Compound; Symmetry; System; Method; Remark; Maximum zone-center phonon frequency (no LO-TO splitting) [cm-1]; expt.
WGe2; I4/mmm; -0.5% uniaxial strain along [110]; optB88-vdW; without LO-TO splitting; 250; -
Na2KPdCl5F; Cm; -; SevenNet-l3i5 (machine-learned potential); without LO-TO splitting; 353; -
MgLu2SnO6; R-3; -; r2SCAN+D3(BJ); without LO-TO splitting; 678; -
rhombohedral AlAsPSc; R3m; (11-20) biaxial strain, ε∥ = +1%, ε⊥ = 0; r²SCAN; without LO-TO splitting; 411; -
cubic Al6CuRh; Fm-3m; -; HSE03; without LO-TO splitting; 394; -
cubic CsRbTeZn; F-43m; -; r2SCAN+D3(BJ)-ATM; without LO-TO splitting; 82; -
trigonal AsBrTe; P3m1; -; HSE06+D3(BJ); without LO-TO splitting; 251; -
monoclinic ordered Ga0.5Al0.5Sb; P21/m; -; r²SCAN; without LO-TO splitting; 330; -
elpasolite Cs2KScCl6; Fm-3m; -; r²SCAN; without LO-TO splitting; 302; -
C16 Zr2Ni; I4/mcm; -; HSE; without LO-TO splitting; 205; -
hexagonal indium(III) nitride; -; uniaxial ε_[11-20] = -2.4%, ε⊥ = 0; GGA-PBEsol; without LO-TO splitting; 582; InN (F-43m): highest zone-centre phonon 457 cm⁻¹ (film, Raman scattering)
cubic FeOSc3; Pm-3m; -1.5% equibiaxial strain in (111); r²SCAN; without LO-TO splitting; 481; -
LiNbO3-type zinc metagermanate; -; ε_[11-20] = -1%, uniaxial; r²SCAN; without LO-TO splitting; 756; -
zinc-blende cadmium(II) sulfide; F-43m; ε_[111] = +1.6%, uniaxial; GGA-PBEsol; without LO-TO splitting; 230; CdS (F-43m): highest zone-centre phonon 246 cm⁻¹ (film, 4.1 nm, 100 K, in situ resonant Raman)
orthorhombic O4S3Y4; Amm2; -; SevenNet-0+D3(BJ) (machine-learned potential); without LO-TO splitting; 554; -
InGa2N2As; Imm2; +1.5% biaxial strain in the (001) plane, other dimensions held; GGA-PBEsol; without LO-TO splitting; 504; -
Cu2InGaSe2O2; Fmm2; -; SevenNet-l3i5 (machine-learned potential); without LO-TO splitting; 435; -
trigonal CHf2N3Ti2; P3m1; -; SevenNet-l3i5 (machine-learned potential); without LO-TO splitting; 737; -
rhombohedral Ta4Ti; R-3m; -; EAM (force field); without LO-TO splitting; 227; -
TaMoRhPt; Pmmm; -; r²SCAN; without LO-TO splitting; 216; -
B3N2P; I-4m2; -; PET-MAD-S 1.6 (machine-learned potential); without LO-TO splitting; 1051; -
orthorhombic B2NP; Pmc21; -; GFN1-xTB (tight binding); without LO-TO splitting; 922; -
orthorhombic ordered In0.25Ga0.75As; Pmm2; +0.5% equibiaxial strain in (010); GGA-PBEsol; without LO-TO splitting; 258; -
tetragonal Au3CaLu2; P4/mmm; -; PET-MAD-S 1.6 (machine-learned potential); without LO-TO splitting; 184; -
tetragonal magnesium boron nitride (Mg3BN3); P4/mmm; -; DFT-LDA; without LO-TO splitting; 1768; -
monoclinic antimony(III) sulfide (Sb2S3); P21/c; -1.6% equibiaxial strain in (010); r2SCAN+D3(BJ); without LO-TO splitting; 352; -
cubic AuIn2Pd; Fm-3m; in the PdNiIn2 lattice; PET-OMAD-S (machine-learned potential); without LO-TO splitting; 168; -
Tl3NbO4; Imm2; at 2 GPa; r²SCAN; without LO-TO splitting; 837; -
cubic CaF6MgRb2; Fm-3m; -; GGA-PBEsol; without LO-TO splitting; 473; -
monoclinic O8Si3Ti; C2/m; -; PET-OMAD-S (machine-learned potential); without LO-TO splitting; 872; -
rhombohedral ordered MgSe0.25Te0.75; R3m; in the Mg4STe3 lattice; GGA-PBEsol; without LO-TO splitting; 314; -
orthorhombic Al5Co; Pmmm; -; EAM (force field); without LO-TO splitting; 298; -